1. CoSe [P63/mmc], constrained to the TiSe lattice: PW91 density of states N(E) averaged over approximately EF ± 0.2 eV 1.532 states/eV per atom, mean Fermi velocity ⟨vF⟩ 1.650 10⁵ m/s, spin polarization near the Fermi level -40.74 %, highest spin magnetic moment among all atomic sites 1.056 μ_B
2. Zn6SSe2Te3 [P3m1]: PET-OMat-S (machine-learned potential) (remark: without LO-TO splitting) highest-frequency Γ mode without LO–TO splitting 293 1/cm
3. orthorhombic GeS: DFT (PBE) (remark: doubtful: it includes the strain energy of another functional's geometry) energy difference ΔE vs. the rock salt (B1) structure -56.63 meV/atom
4. RhNi2 [P-3m1]: DFT (PBE) ΔHf 0.05 eV/atom
5. zinc-blende BP [F-43m]: PET-MAD-S 1.6+D3(BJ) (machine-learned potential) cell volume per atom 11.6 Å³ per atom; vs observed: volume 11.68 Å³/atom (diffraction)
6. VCoSi [Pnma], biaxial ε∥ = -1.5%, (001) plane: DFT (PBEsol) (remark: doubtful: the average over energy may be far from the value at the Fermi level itself, and can even change the other way) density of states N(E) averaged over approximately EF ± 0.4 eV 0.732 states/eV per atom
7. ordered CdS0.5Se0.5 [Pmn21]: PET-MAD-S 1.6 (machine-learned potential) cell volume per atom 27.0 Å³ per atom
8. Zr3Cu4Ge2 [P-62m]: DFT (PBE) (remark: doubtful: it includes the strain energy of another functional's geometry) ΔHf -0.49 eV/atom
9. CaCeCuO4 [Aem2], biaxial ε∥ = +1%, (001) plane: DFT-LDA d_max from Ca to its first coordination shell 2.665 Å, strain along the (001) plane normal -0.919 %
10. ordered Sn0.5Ge0.5O2 [Pmn21], uniaxial strain ε = +1.5% along [100]: rigid-ion Morse (force field) total energy per atom referenced to zero strain 2.580 meV/atom, uniaxial normal stress (compression negative) 5.149 GPa
11. TiGeSiO6 [P2]: r2SCAN meta-GGA (remark: doubtful) CBM effective mass 3.22 m0
12. Al3AsSb2 [P3m1]: DFT (PBEsol) harmonic mean of the directional hole effective masses 0.181 m0
13. LiBO2 [P21/c], -2.25% uniaxial strain along [001]: DFT (PBEsol) (remark: without LO-TO splitting) highest-frequency Γ mode without LO–TO splitting 1462 1/cm
14. WMo2ReS8 [Cm], uniaxial strain ε = -1.5% along [010]: PBE+D3(BJ) density of states N(E) averaged over approximately EF ± 0.4 eV 0.225 states/eV per atom, total energy per atom referenced to zero strain 2.425 meV/atom, uniaxial normal stress (compression negative) -3.004 GPa
15. GeTi2SnS6 [P4/mmm]: PET-OMAD-S (machine-learned potential) cell volume per atom 20.2 Å³ per atom
16. Sr5Mn2InO10 [I4/mmm]: PBE+U highest spin magnetic moment among all atomic sites 3.530 μ_B
17. Hf4ZrC2N3 [Imm2], +1% biaxial strain in (001), no Poisson relaxation: PBE+SOC density of states N(E) averaged over approximately EF ± 0.2 eV 0.271 states/eV per atom
18. MoZrV2Si4 [Pmm2], constrained to the HfZrV2Si4 lattice: DFT (PBEsol) density of states N(E) averaged over approximately EF ± 0.2 eV 0.765 states/eV per atom
19. L12 PdCu3: r2SCAN meta-GGA density of states N(E) averaged over approximately EF ± 0.2 eV 0.358 states/eV per atom
20. HfGeO4 [I41/a], uniaxial strain ε = -0.5% along [100]: RPBE (remark: doubtful) CBM effective mass 0.72 m0
21. MnFe2Pt9 [P4/mmm]: MACE-MPA-0 (machine-learned potential) ΔHf -0.26 eV/atom
22. Hf3VN4 [Imm2]: r2SCAN meta-GGA density of states N(E) averaged over approximately EF ± 0.2 eV 0.422 states/eV per atom
23. ordered Cd0.5Mg0.5Ga2O4 [F-43m]: PBE+D3 (remark: doubtful) harmonic mean of the directional hole effective masses 3.422 m0
24. ZrPt2NiSi4 [Pm]: DFT-LDA density of states N(E) averaged over approximately EF ± 0.2 eV 0.537 states/eV per atom